First-principles data

| formula | symmetry | functional | cell volume per atom [Å^3/atom] | experimental value |
|---|---|---|---|---|
| scheelite-type HfO4Si | I4_1/a | r2SCAN | 9.7 | HfO4Si (I41/amd): volume = 10.73 Å³/atom (diffraction) |
| trigonal C2HfTa3 | P-3m1 | r2SCAN | 14.2 | - |
| hexagonal CaLiPb | P-6m2 | r2SCAN | 25.8 | volume = 25.73 Å³/atom (293 K, diffraction) |
| tetragonal AuIn3Sr | I4mm | r2SCAN | 26.4 | - |
| orthorhombic N4PbSiZn2 | Pmn2_1 | HSE06 | 12.2 | - |
| Zr5As2Te4 | C2/m | r2SCAN | 25.1 | - |
| rhombohedral O6VY3 | R-3 | r2SCAN+U | 13.6 | - |
| rhombohedral LiO3Sb | R-3 | optB86b-vdW | 11.5 | LiO3Sb (Pnna): volume = 10.78 Å³/atom (diffraction) |
| rhombohedral ordered ScTe0.5S0.5 | R3m | r2SCAN | 21.1 | - |
| monoclinic MnO3Si | C2/c | r2SCAN+U | 11.6 | MnO3Si (P-1): volume = 11.50 Å³/atom (diffraction) |
| tetragonal BiTi2 | I4/mmm | PBEsol | 19.8 | - |
| monoclinic COTm2 | C2/c | r2SCAN | 14.3 | - |